Simulation summary

Crystal & Symmetry & Functional & Remark & Result & experiment \\
\hline
macedonite (PbTiO$_{3}$) & - & r2SCANh & - & volume 13 Å³/atom & volume = 12.63 Å³/atom (diffraction) \\
Bi$_{6}$Cu$_{3}$S$_{10}$I & Pnma, No. 62 & r2SCAN-L & - & volume 24 Å³/atom & volume = 23.98 Å³/atom (296 K, diffraction) \\
hcp Gd & P63/mmc & DFT (PBE) & - & elastic constant C33 69.6 GPa; elastic constant C44 19.6 GPa; elastic constant C66 22.8 GPa & C33 = 71.2 GPa (hexagonal, single crystal, 298 K), C44 = 20.8 GPa (hexagonal, single crystal, 298 K) \\
A15 Zr$_{3}$Au & - & r2SCAN+rVV10, corrected for spin-orbit coupling & - & formation energy -0.4 eV/atom & - \\
millerite (NiS) & R3m, No. 160 & revPBE+D3 & D3 may have made this false & spin moment of Ni 0.00 μB & NiS (B8 (NiAs type), P63/mmc): ordered moment = 1.5 μB (for Ni, at 0 K) \\
AgAlTe$_{2}$ & I$\bar{4}$2d, No. 122 & DFT-LDA & - & volume 29 Å³/atom & volume = 29.31 Å³/atom (diffraction) \\
ordered chalcopyrite ZnSnP$_{2}$ & - & HSE06+D3 & - & electronic permittivity 9.47 & electronic permittivity = 8.08 (chalcopyrite, 300 K) \\
cubic Sc$_{2}$O$_{3}$ & - & PBE0 & - & bulk modulus 184 GPa & bulk modulus = 189 GPa (powder, equation of state) \\